Crystal	Symmetry	Case	Functional	Remark	Result	experimental value
Sr2SBr2	#72	at the lattice parameters of Sr2SI2	DFT (PBE)	-	nearest-neighbor distance averaged over all atoms 3.040 Å; mean Br-site bond distance (CN = 3) 3.370 Å	-
Ta3CoGa2C	Fd-3m	-	DFT (PBE)	-	ΔH_f -0.5 eV atom⁻¹	-
Co2NiSi6	#71	5 GPa	DFT (PBE)	-	lattice parameter along the a axis 3.765 Å; lattice parameter b 5.326 Å; c 11.28 Å; density ρ 5.065 g/cm³; nearest-neighbor distance averaged over all atoms 2.296 Å; minimum first-shell coordination distance d_min of Ni 2.315 Å	-
Ag2TaNbO6	#146	(0001) biaxial strain, ε = -2%	HSE06@PBE	-	computed minimum direct band gap 3.459 eV	-
Fe3CoNi8	#47	-	MEAM (force field)	-	bulk elastic modulus 189 GPa	-
Ta4Nb3C7	#160	(0001) biaxial strain, ε = +2%	PET-OMat-S (machine-learned potential)	-	volume per atom 12 A^3/atom	-
antifluorite K2O	Fm-3m	-1.6% uniaxial strain along [111]	DFT (PBEsol)	-	E_strained − E_unstrained 0.475 meV atom⁻¹; stress along the uniaxial loading direction (positive for tension) -0.416 GPa	-
Mg4SSe2Te	#38	-	DFT-LDA	-	bulk elastic modulus 49 GPa	-
cubic BaSnO3	-	starting from the P4mm structure	DFT (PBEsol)	doubtful	static k value 21	static permittivity 18 (cubic perovskite)
WMo	P4/mmm	-	MACE-MPA-0 (machine-learned potential)	-	volume per atom 16 A^3/atom	-
Sr2PbTiO6	#38	-	DFT (PBE)	-	computed minimum direct band gap 1.800 eV	-
Bi	#225	-	SevenNet-0 (machine-learned potential)	-	volume per atom 32 A^3/atom	Bi (R-3m): volume 34.99 Å³/atom (4 K, diffraction)
SrCd3F8	#221	8 GPa	PW91	-	volume per atom 13 A^3/atom	-
wurtzite BN	-	-	SCAN	-	volume per atom 6 A^3/atom	BN (F-43m): volume 5.91 Å³/atom (diffraction)
MoSeTe	#44	ordered Imm2 structure with 65% unlike-atom pairs	PBE+D2	-	conduction-band effective mass 0.56 m_e	-
Sr2ZrTiO6	#99	-	DFT-LDA	doubtful	harmonic mean of the directional hole effective masses 1.462 m_e	-